Simulation summary

indium(II) telluride-I was studied in r²SCAN+rVV10, where its ΔEf equals -0.4 eV per atom. Experiment gives InTe (I4/mcm) a formation enthalpy of -71.2 kJ/mol, or -0.369 eV/atom (298.15 K, direct synthesis in a calorimetric bomb).
Ni7Cu5 (Pmm2) was studied in r2SCAN meta-GGA, where its ΔEf equals 0.0 eV per atom.